Simulation summary

Formula  Symmetry  Case  lab value  Method  Remark  Result
tetragonal Zn4CBr4  No. 139  -  -  PET-OMat-S (machine-learned potential)  -  lowest zone-center optical phonon frequency (negative if imaginary) -111.0 1/cm
sphalerite (ZnS)  -  -  -  LDA  doubtful: it includes the strain energy of another functional's geometry  ΔE relative to the WZ phase -3.91 meV atom⁻¹
hexagonal Sn2Mn3V3  No. 187  (0001)-plane biaxial strain: +1.6%, cell clamped out of plane  -  PBEsol  -  average distance from each atom to its closest neighbor 2.543 Å; shortest V–neighbor distance in the first coordination shell 2.452 Å; longest V–neighbour distance in the first coordination sphere 3.131 Å
orthorhombic ordered Mg0.25Zn0.75O  No. 38  uniaxial strain ε = +1.5% along [001]  -  PBE  -  unit cell dimension a 3.277 Å; cell length b 7.906 Å; cell length c 8.022 Å; crystal density 4.546 g/cm³; average distance from each atom to its closest neighbor 1.973 Å; shortest O–neighbor distance in the first coordination shell 1.968 Å
trigonal Mo3NbC2N2  No. 156  -  -  MACE-MPA-0 (machine-learned potential)  -  bulk modulus 378 GPa
orthorhombic FeMgF4  No. 65  -2.25% axial strain along [001] at fixed cross-section  -  PBEsol  -  average distance from each atom to its closest neighbor 1.982 Å; shortest Fe–neighbor distance in the first coordination shell 2.035 Å; longest Fe–neighbour distance in the first coordination sphere 2.073 Å
hexagonal TiTa2N3  No. 174  -  -  TPSS  -  density of states N(E) averaged over approximately EF ± 0.2 eV 0.241 states/eV per atom
tetragonal ordered In0.5Ga0.5Bi  No. 123  under biaxial strain of +4.5% in the (001) plane  -  WC  -  density of states N(E) averaged over approximately EF ± 0.2 eV 0.552 states/eV per atom
rhombohedral Sn3MoS8  No. 166  under biaxial strain of +2% in the (0001) plane  -  PET-MAD-S 1.6 (machine-learned potential)  -  E_strain 4.594 meV atom⁻¹; direction-averaged in-plane stress σip (positive for tension) 1.504 GPa
Ac2ZnSn  Fm-3m  -1% biaxial strain in the (001) plane  -  MACE-MPA-0 (machine-learned potential)  -  cell volume per atom 32.4 Å³ per atom
CuAu-type In0.5Ga0.5As  -  -  In0.5Ga0.5As (alloy, F-43m): band gap = 0.81 eV  PBE0  -  calculated lowest direct bandgap 1.536 eV
monoclinic Pb4S2SeTe  No. 10  under biaxial strain of -0.5% in the (001) plane  -  PET-MAD-S 1.6 (machine-learned potential)  -  E_strain 0.297 meV atom⁻¹; direction-averaged in-plane stress σip (positive for tension) -0.311 GPa
trigonal NiPt2Rh  No. 156  -  -  PET-OMat-S (machine-learned potential)  -  lowest zone-center optical phonon frequency (negative if imaginary) 36.24 1/cm
orthorhombic ordered ZrSi0.5Ge0.5  No. 47  -  -  PBE  -  crystal density 6.252 g/cm³; average distance from each atom to its closest neighbor 2.749 Å; unit cell dimension a 3.820 Å; cell length b 3.955 Å; cell length c 4.977 Å; mean Zr-site bond distance (CN = 4) 2.749 Å
tetragonal VTiO4  No. 109  (001)-plane biaxial strain: +2.25%, cell clamped out of plane  -  PBEsol  -  density of states N(E) averaged over approximately EF ± 0.4 eV 0.345 states/eV per atom; spin polarization near EF 80.71 %; largest on-site spin moment 0.947 μB; direction-averaged in-plane stress σip (positive for tension) 9.800 GPa
monoclinic GaIn3N3As  No. 6  uniaxial strain ε = -1.2% along [100]  -  r²SCAN  -  cell volume per atom 17.1 Å³ per atom
triclinic InYGeSiO7  No. 1  -  -  PET-OMat-S+D3(BJ) (machine-learned potential)  -  cell volume per atom 13.1 Å³ per atom
orthorhombic TiHfPb2O6  No. 25  -  -  RPBE  doubtful  hole eff. mass (directional harmonic avg.) 0.561 m₀
tetragonal MgCl2  No. 136  -  MgCl2 (R-3m): band gap = 7.5 eV (estimated from Cl K X-ray emission and absorption spectra)  PBE  -  calculated lowest direct bandgap 3.997 eV
monoclinic ScInCu2O4  No. 12  lattice fixed to that of Cu2InAlO4  -  PBE  -  me* 0.51 m₀
trigonal HfSSe  No. 156  [1-100], [11-20] shear strain component = +1.5%  -  PBE+D3(BJ)  -  average distance from each atom to its closest neighbor 2.578 Å; shortest Se–neighbor distance in the first coordination shell 2.664 Å; longest Se–neighbour distance in the first coordination sphere 2.678 Å
tetragonal Pd6TaSc  No. 123  -  -  PBEsol  doubtful  density of states N(E) averaged over approximately EF ± 0.2 eV 0.234 states/eV per atom
tetragonal HgKRbO2  No. 107  uniaxial strain ε = +2.4% along [001]  -  PBE  without LO-TO splitting  highest optical phonon frequency at Γ 573 1/cm
rhombohedral In2NP  No. 160  -  -  PBE  -  cell volume per atom 21.3 Å³ per atom
tetragonal ordered Ga0.8Al0.2N  No. 119  under biaxial strain of -1.5% in the (100) plane  -  PBE  -  cell length c 22.23 Å; crystal density 5.531 g/cm³; average distance from each atom to its closest neighbor 1.932 Å; shortest N–neighbor distance in the first coordination shell 1.892 Å; longest N–neighbour distance in the first coordination sphere 1.964 Å; out-of-plane strain ε⊥ for the (100) orientation 0.827 %
monoclinic ZnSn2O3  No. 12  under biaxial strain of +3% in the (001) plane  -  HSE06@PBE  -  calculated electronic band gap 1.97 eV
GaSbP6  R3m  +1% biaxial strain in the (0001) plane  -  LDA  -  density of states N(E) averaged over approximately EF ± 0.2 eV 0.190 states/eV per atom
orthorhombic NbZr2HfS8  No. 25  -  -  PBE  without LO-TO splitting  highest optical phonon frequency at Γ 376 1/cm
tetragonal CuSnPF  No. 123  -  -  PET-MAD-S 1.6 (machine-learned potential)  -  formation energy from the elements -0.72 eV atom⁻¹
rhombohedral Bi2Te3  No. 166  -  smallest direct gap = 0.18 eV  GW (G₀W₀@PBE)  -  calculated lowest direct bandgap 0.457 eV
t-ZrO2  -  -  band gap = 5.8 eV (tetragonal)  PBE  -  calculated electronic band gap 4.05 eV
orthorhombic CdV2Sc2Mg  No. 65  under biaxial strain of +0.8% in the (001) plane  -  PBE  -  cell volume per atom 19.6 Å³ per atom